First-principles data

Calculations on LiGdF4 (I41/a) with PBE yield a largest site-resolved magnetic moment of 6.83 Bohr magnetons, a Js of 0.00 T and an energetic preference for ferromagnetism over the lowest-lying alternative ordering of -1 meV per magnetic atom.
With r²SCAN+U, we obtain for monoclinic Ni4O5Zn (C2/m) a largest site-resolved magnetic moment of 1.67 Bohr magnetons, a Js of 0.00 T and an energetic preference for ferromagnetism over the lowest-lying alternative ordering of -81 meV per magnetic atom.
Calculations on orthorhombic perovskite CeMnO3 with PBE yield a largest site-resolved magnetic moment of 3.17 Bohr magnetons, a Js of 0.64 T, a magnitude of the spin polarisation of the Fermi-level density of states of 73 % and an energetic preference for ferromagnetism over the lowest-lying alternative ordering of -25 meV per magnetic atom.
Calculations on monoclinic Ni7O11Ti2 (C2/m) with r²SCAN+U yield a largest site-resolved magnetic moment of 1.67 Bohr magnetons, a Js of 0.00 T and an energetic preference for ferromagnetism over the lowest-lying alternative ordering of -76.2 meV per magnetic atom.
With r²SCAN, we obtain for cubic Pa4Sb3 (I-43d) (remark: the magnetic order is undecided) a largest site-resolved magnetic moment of 1.20 Bohr magnetons, a Js of 0.00 T, a magnitude of the spin polarisation of the Fermi-level density of states of 0.0 % and an energetic preference for ferromagnetism over the lowest-lying alternative ordering of -2 meV per magnetic atom.
With r²SCAN+U, we obtain for monoclinic BKMn2O4 (C2) a largest site-resolved magnetic moment of 3.89 Bohr magnetons, a Js of 0.00 T and an energetic preference for ferromagnetism over the lowest-lying alternative ordering of -61 meV per magnetic atom.
With r²SCAN, we obtain for orthorhombic O3PdV (Cmcm) (remark: the magnetic order is undecided) a largest site-resolved magnetic moment of 0.70 Bohr magnetons, a Js of 0.15 T and an energetic preference for ferromagnetism over the lowest-lying alternative ordering of 0.0 meV per magnetic atom.
Calculations on cubic Cl6CrCs2In (Fm-3m) with r²SCAN+U yield a largest site-resolved magnetic moment of 2.88 Bohr magnetons, a Js of 0.00 T and an energetic preference for ferromagnetism over the lowest-lying alternative ordering of -19 meV per magnetic atom.
With r²SCAN, we obtain for triclinic Ac4Cu3O12Te (P-1) a largest site-resolved magnetic moment of 0.60 Bohr magnetons and a Js of 0.04 T.
Calculations on monoclinic Cs2I4Mn (P21/m) with r²SCAN yield a largest site-resolved magnetic moment of 4.41 Bohr magnetons, a Js of 0.00 T and an energetic preference for ferromagnetism over the lowest-lying alternative ordering of -1 meV per magnetic atom.
Calculations on orthorhombic AlBaFeTe4 (Imm2) with r²SCAN yield a largest site-resolved magnetic moment of 3.34 Bohr magnetons, a Js of 0.00 T and an energetic preference for ferromagnetism over the lowest-lying alternative ordering of -351 meV per magnetic atom.
In experiments on MnO4S (Cmcm), the ordered moment is 4.8 μB (for Mn, 4.2 K, neutron powder diffraction). Calculations on tetragonal MnO4S (I41/amd) with PBE yield a largest site-resolved magnetic moment of 4.31 Bohr magnetons, a Js of 0.00 T and an energetic preference for ferromagnetism over the lowest-lying alternative ordering of -16 meV per magnetic atom.
Calculations on orthorhombic CuF6KPd (Pmmm) with r²SCAN yield a largest site-resolved magnetic moment of 0.88 Bohr magnetons, a Js of 0.00 T and a magnitude of the spin polarisation of the Fermi-level density of states of 94 %.
With r²SCAN+U, we obtain for monoclinic F15V3Zr2 (P2/m) a largest site-resolved magnetic moment of 2.05 Bohr magnetons, a Js of 0.00 T and an energetic preference for ferromagnetism over the lowest-lying alternative ordering of -6 meV per magnetic atom.
With r²SCAN, we obtain for NaVF3 (Pnma) a largest site-resolved magnetic moment of 2.25 Bohr magnetons, a Js of 0.00 T and an energetic preference for ferromagnetism over the lowest-lying alternative ordering of -6 meV per magnetic atom.
Calculations on tetragonal CoMnO6Te (P-421m) with r²SCAN+U (remark: the magnetic order is undecided) yield a largest site-resolved magnetic moment of 3.21 Bohr magnetons and a Js of 0.37 T.
With PBE, we obtain for tetragonal HY (P4/mmm) a largest site-resolved magnetic moment of 0.27 Bohr magnetons, a Js of 0.06 T, a magnitude of the spin polarisation of the Fermi-level density of states of 12 % and an energetic preference for ferromagnetism over the lowest-lying alternative ordering of 1.2 meV per magnetic atom.
With r²SCAN+rVV10, we obtain for orthorhombic Cl3Cu2 (Imm2) a largest site-resolved magnetic moment of 0.35 Bohr magnetons, a Js of 0.11 T, a magnitude of the spin polarisation of the Fermi-level density of states of 94 % and an energetic preference for ferromagnetism over the lowest-lying alternative ordering of 13 meV per magnetic atom.
Calculations on monoclinic AgCrF3 (C2/c) with r²SCAN+U yield a largest site-resolved magnetic moment of 3.06 Bohr magnetons, a Js of 0.00 T and an energetic preference for ferromagnetism over the lowest-lying alternative ordering of -8.9 meV per magnetic atom.
With r²SCAN, we obtain for monoclinic MnSe5Zn4 (Cm) a largest site-resolved magnetic moment of 4.26 Bohr magnetons, a Js of 0.00 T and an energetic preference for ferromagnetism over the lowest-lying alternative ordering of -46 meV per magnetic atom.
With r²SCAN+U, we obtain for triclinic Co2Cs3Fe2O8 (P1) a largest site-resolved magnetic moment of 3.63 Bohr magnetons, a Js of 0.04 T and an energetic preference for ferromagnetism over the lowest-lying alternative ordering of -426 meV per magnetic atom.
Calculations on Ba4Fe5O11 (P1) with r²SCAN+U yield a largest site-resolved magnetic moment of 3.68 Bohr magnetons, a Js of 0.00 T and an energetic preference for ferromagnetism over the lowest-lying alternative ordering of -174 meV per magnetic atom.
With r²SCAN, we obtain for URhPtGaSi (P4/nmm) a largest site-resolved magnetic moment of 2.53 Bohr magnetons, a Js of 0.00 T, a magnitude of the spin polarisation of the Fermi-level density of states of 0.0 % and an energetic preference for ferromagnetism over the lowest-lying alternative ordering of -20 meV per magnetic atom.
Calculations on rhombohedral FeO12Tc3 (R-3c) with r²SCAN yield a largest site-resolved magnetic moment of 3.89 Bohr magnetons, a Js of 0.00 T and an energetic preference for ferromagnetism over the lowest-lying alternative ordering of -5 meV per magnetic atom.